Calculated properties

rSCAN run on pyrite-type MgTe₂, +1.5% (111) biaxial strain finished: calculated smallest direct gap = 1.373 eV
PBEsol run on AlN (F-43m), +0.8% uniaxial strain along [111] finished: calculated smallest direct gap = 3.997 eV; vs measured: AlN (F-43m): smallest direct gap = 5.93 eV (film, spectroscopic ellipsometry)
HSE06 run on NaSr2SiI (P4mm), +6.75% shear strain between [100] and [001] finished: calculated smallest direct gap = 0.300 eV
revPBE run on Na₂SiO₃ (Cmc2₁, #36) finished: calculated smallest direct gap = 4.549 eV